LDA gives PtTa (No. 221) (remark: doubtful: the cell is unstable against strain in DFT) a C11 of 129.7 GPa, a C12 of 332.3 GPa and a C44 of 39.27 GPa. MN12-SX predicts that BrClCsNaO8 (No. 160) has an E_onset (α = 10 μm⁻¹) of 7.455 eV, a reflectivity at 589 nm of 5.184 %, an optical constant n at 589 nm of 1.590, an extinction coefficient k at 589 nm of 0.000, an optical constant n at 193 nm of 1.769 and an extinction coefficient k at 193 nm of 0.006. HSEsol predicts that MgNiSc2 (No. 123) has a calculated electronic band gap of 0.00 eV. HSE predicts that Na2Se2Sr (No. 164) ((11-20) in-plane biaxial strain of -2%) has a mean atomic volume of 27.1 A^3/atom. GGA-PBEsol predicts that KLaO6Ti2 (No. 225) has a GH of 113.3 GPa, a Young's modulus (Voigt–Reuss–Hill average) of 284.2 GPa, an energy relative to the Amm2 phase of 55.57 meV atom⁻¹, a Poisson's ratio (Voigt–Reuss–Hill average) of 0.255 and a polycrystalline longitudinal elastic wave velocity vl of 8.111 km/s. HSE predicts that Ta3NbW2Ru2 (Pmm2) has a mean atomic volume of 16.2 A^3/atom. HSE06@PBE gives PbSeTeZn (No. 156) a calculated electronic band gap of 1.18 eV. HSE gives B3N4Sb (No. 8) a calculated electronic band gap of 0.56 eV. WC predicts that Au2Pb5 (No. 166) has a calculated electronic band gap of 0.00 eV. r²SCAN gives In5Ni (No. 140) (+1.5% biaxial strain parallel to (001), zero out-of-plane strain) a density of states within about 0.4 eV of the Fermi energy of 0.332 states/eV per atom, a strain energy of 3.496 meV atom⁻¹ and a mean biaxial stress (tension positive) of 1.675 GPa. GGA-PBEsol gives A15 Ta3Au (Pm-3n) (-2.4% uniaxial strain along [110]) a density of states within about 0.2 eV of the Fermi energy of 1.409 states/eV per atom, a strain energy of 4.010 meV atom⁻¹ and a uniaxial tensile stress (negative in compression) of -3.791 GPa. PET-OMat-S (machine-learned potential) predicts that AuCo2Sn (No. 123) has a compression modulus of 143 GPa. GGA-PBEsol gives S2TiV (No. 149) a ΔHf of -1.31 eV per atom. r²SCAN gives Au4Fr3Rb (No. 47) an aggregate shear-wave velocity VS of 1.002 km/s and a Debye temperature derived from elastic moduli of 97.44 K. Measurements on LaOBr (P4/nmm) find a band gap of 5.35 eV (powder, diffuse reflectance). LDA predicts that LaOBr (P4/nmm) has a calculated minimum vertical band gap of 3.597 eV. GGA-PBEsol predicts that AlPd3 (No. 225) has a mean atomic volume of 14.4 A^3/atom.